## TiVO4 [P21/c], +0.5% biaxial strain in the (001) plane
LDA results
volume: 9.8 Å³/atom

## HfTiO4 [C2/m]
PBEsol results
mean electron effective mass: 0.79 m_e

## In2GeSiO7 [Cm]
PBEsol results
mean electron effective mass: 0.29 m_e

## Ti3VO8 [P63mc]
LDA results
remark: doubtful: it includes the strain energy of another functional's geometry
formation energy: -3.20 eV/atom

## CsCl-type CsAu, under uniaxial strain of -1% in the [110] direction
PET-OMAD-S (machine-learned potential) results
volume: 35.8 Å³/atom
measured: unstrained CsAu (Pm-3m): volume = 38.71 Å³/atom (diffraction)

## Cd2Zn6S7Se [Cm]
LAK results
remark: doubtful: it includes the strain energy of another functional's geometry
formation energy: -1.00 eV/atom

## Mn2AlB2 MAB phase [Cmmm]
PBEsol results
lattice constant a: 2.871 Å
lattice constant b: 11.00 Å
lattice constant c: 2.797 Å
density: 5.958 g/cm³
mean distance to the nearest neighbour: 1.992 Å
measured: a = 2.921, b = 11.071, c = 2.897 Å (single crystal, 296 K, single-crystal X-ray diffraction, on the paper's own axes)

## Sm3Fe6Ge2 [Im-3m]
PBE results
volume: 16.6 Å³/atom

## hcp Au [P63/mmc], +3.6% shear strain between [1-100] and [0001]
PBEsol results
density of states within about 0.2 eV of the Fermi level: 0.314 states/eV per atom
mean Fermi velocity: 12.55 10⁵ m/s

## BaSnTi2O6 [P4mm]
PBE results
volume: 13.9 Å³/atom

## ZnCl2 [R-3m]
LDA results
volume: 19.6 Å³/atom
measured: ZnCl2 (P21/c): volume = 25.33 Å³/atom (diffraction)

## Na2BiSbO6 [R3], -1% (0001) biaxial strain
PBE+D3(BJ) results
mean electron effective mass: 0.43 m_e